{"formula": "TaVN2", "sg": "P-6m2, hexagonal", "xc": "DFT-PBE", "VRH shear modulus G [GPa]": 236.3, "Hill-averaged Young's modulus [GPa]": 570.3, "elastic tensor component C11 [GPa]": 603.5, "elastic tensor component C12 [GPa]": 182.8, "elastic tensor component C13 [GPa]": 131.8, "elastic tensor component C33 [GPa]": 832.0}
{"formula": "In2CO", "sg": "P3m1, trigonal", "case": "(11-20) surface plane, 3.7 Å slab", "xc": "PW91", "computed energy gap [eV]": 0.40}
{"formula": "CdHgSTe", "sg": "R3m, rhombohedral", "case": "Ag_Cd, 1 of 7 replaced", "xc": "DFT-PBEsol", "computed gap between the highest occupied and lowest unoccupied levels [eV]": 0.000}
{"formula": "Cd2HgSTe2", "sg": "Imm2, orthorhombic", "case": "(010) surface plane, 6.7 Å slab", "xc": "DFT-PBEsol", "surface energy per unit area [J/m2]": 0.29}
{"formula": "IrPd2NiGe2", "sg": "P-4m2, tetragonal", "xc": "PET-OMat-S (machine-learned potential)", "elastic tensor component C44 [GPa]": 26.51}
{"formula": "cerussite (PbCO3)", "sg": "Pnma", "case": "(010) surface, 10.3 Å film", "xc": "DFT-PBE", "EA [eV]": 3.24}
{"formula": "SnSiO4", "sg": "C2221", "case": "Bi substituting for Sn, 1 in 4", "xc": "PET-OMat-S (machine-learned potential)", "substitution energy E_sub [eV]": 2.25}
{"formula": "diamond cubic Si", "sg": "Fd-3m", "case": "(111) surface, 18.8 Å film, hydrogen-capped", "xc": "HSE06@PBE", "ionization potential (IP) [eV]": 5.04}
{"formula": "CoCu", "sg": "P-6m2, hexagonal", "case": "(11-20) surface plane, 7.4 Å slab", "xc": "DFT-PBEsol", "work function [eV]": 4.53}
{"formula": "Ge2SSe", "sg": "Pmc21", "xc": "DFT (LDA)", "computed energy gap [eV]": 1.04, "experiment": "Ge2SSe (alloy, Pnma): band gap = 1.38 eV (polarised absorption and photoreflectance)"}
{"formula": "Na2MnCoAs2", "sg": "P-4m2", "case": "Ga substituting for As, 1 in 8", "xc": "DFT-PBEsol", "remark": "doubtful", "total spin moment m_s of the cell [μB]": 5.847, "largest local magnetic moment (spin contribution) [μB]": 2.321}
{"formula": "SnSSe", "case": "2D form", "xc": "DFT-HSE06", "computed largest eigenvalue gap in the neighborhood of the Fermi level [eV]": 1.718, "computed gap between the highest occupied and lowest unoccupied levels [eV]": 1.718}
{"formula": "WSSe", "sg": "P3m1, trigonal", "xc": "HSE03", "computed energy gap [eV]": 0.92, "experiment": "WSSe (P3m1): optical gap = 1.89 eV (film, 1 layer, 4 K, reflectance contrast and photoluminescence)"}
{"formula": "AuBr", "case": "Te_Br in a sheet, doped with 5.56% tellurium", "xc": "DFT-HSE06", "remark": "doubtful: the cells may differ in a second way, such as a distortion that only some of them made, so their differences needn't come from the stated change", "EA [eV]": 5.07}
{"formula": "Ba2TiNbO6", "sg": "P4/mmm, tetragonal", "case": "neutral H_i, 30 atoms/cell", "xc": "DFT-PBEsol", "average DOS within approximately ±0.4 eV of the Fermi level [states/eV per atom]": 0.227}
{"formula": "HfZrN2", "sg": "P-6m2, hexagonal", "case": "(11-20) surface plane, 7.9 Å slab", "xc": "DFT-PBEsol", "average DOS within approximately ±0.2 eV of the Fermi level [states/eV per atom]": 0.542}
{"formula": "PdCd3", "case": "(111) slab, ca. 7 Å thick, outermost cadmium exchanged for aluminum", "xc": "PBEsol+SOC", "remark": "doubtful", "average DOS within approximately ±0.2 eV of the Fermi level [states/eV per atom]": 0.457}
{"formula": "CoCuAl2", "sg": "Cmmm, orthorhombic", "case": "Ni_Cu (next to 6 Al and 4 Co), 1 of 9 replaced", "xc": "DFT (LDA)", "substitution energy E_sub [eV]": -0.60}
{"formula": "K2MgH4", "sg": "I4/mmm, tetragonal", "case": "O_H (2-fold site), 12.5% O-doped, under +3.6% (001) epitaxial strain", "xc": "MS2", "total spin moment m_s of the cell [μB]": 1, "largest local magnetic moment (spin contribution) [μB]": 0.364}
{"formula": "SnGeSTe", "sg": "R3m", "case": "(11-20) surface, 6.2 Å film", "xc": "DFT (LDA)", "remark": "doubtful: it includes the strain energy of another functional's geometry", "surface energy per unit area [J/m2]": 0.50}
{"formula": "AlN", "case": "(10-10) surface plane, 10.8 Å slab", "xc": "DFT (LDA)", "remark": "doubtful: it includes the strain energy of another functional's geometry", "surface energy per unit area [J/m2]": 2.44}
{"formula": "thortveitite-type In2Si2O7", "case": "(110) surface plane, 10.4 Å slab", "xc": "PW91", "remark": "doubtful: it includes the strain energy of another functional's geometry", "surface energy per unit area [J/m2]": 0.82}
{"formula": "Bi2Sb2Se3Te3", "sg": "Pm", "xc": "PBE+D3(BJ)", "mean layer spacing [Å]": 9.706}
{"formula": "rhombohedral Bi2Se3", "sg": "R-3m", "xc": "MACE-MPA-0+D3(BJ) (machine-learned potential)", "volume per atom [Å3/atom]": 28.3, "experiment": "volume = 28.38 Å³/atom (diffraction)"}
{"formula": "PdAsP", "sg": "Cc", "case": "Ag substituting for Pd, 12.5% Ag", "xc": "DFT (LDA)", "a [Å]": 6.882, "cell length b [Å]": 6.025, "unit-cell edge length c [Å]": 6.018, "mean distance between the dopant and its 4 nearest neighbours [Å]": 2.442, "ΔV_atom/V_atom [%]": 1.097}
{"formula": "Ge", "case": "(001) surface plane, 8.5-Å-thick slab passivated with hydrogen", "xc": "DFT-PBE", "ionization potential (IP) [eV]": 4.86}
{"formula": "NiAs-type TiS", "case": "(10-10) surface plane, 5.6 Å slab", "xc": "PBE+rVV10L", "average DOS within approximately ±0.2 eV of the Fermi level [states/eV per atom]": 0.631}
{"formula": "anatase TiO2", "sg": "I4_1/amd, tetragonal", "case": "neutral V_Ti, supercell size: 30 atoms, chemical potential limit: O-rich", "xc": "SevenNet-l3i5 (machine-learned potential)", "energy of formation [eV]": 5.52}
{"formula": "Nb2CO", "sg": "P-6m2, hexagonal", "case": "(11-20) surface plane, 7.5 Å slab", "xc": "DFT (LDA)", "work function [eV]": 3.93}
{"formula": "Li2TaSbO6", "sg": "R-3, rhombohedral", "case": "neutral V_Ta, 40 atoms/cell", "xc": "WC", "total spin moment m_s of the cell [μB]": 5, "largest local magnetic moment (spin contribution) [μB]": 0.497}
{"formula": "BiSb3Se3Te3", "sg": "Pm, monoclinic", "xc": "PET-OMat-S+D3(BJ) (machine-learned potential)", "lowest optical-branch frequency at the BZ center (negative for an imaginary mode) [cm^-1]": 43.67}
{"formula": "NiPt", "case": "(110) film, about 8 Å thick ({100} on the underlying cubic axes), with Au for the outermost Pt", "xc": "DFT-PBE", "work function [eV]": 5.13}